First-principles data

## cubic CeAg2In (space group Fm-3m)
PET-OMat-S (machine-learned potential) results
volume: 22.7 Å³ per atom
observed: volume = 22.45 Å³/atom (diffraction)

## ZrNb2WN4 (space group P3m1)
GGA-PBEsol results
volume: 10.6 Å³ per atom

## Ta2Rh (space group I4/mcm)
PET-OMAD-S (machine-learned potential) results
volume: 16.6 Å³ per atom

## ZrTi3Pd4In2Sb2 (space group C2)
HSE results
volume: 19.9 Å³ per atom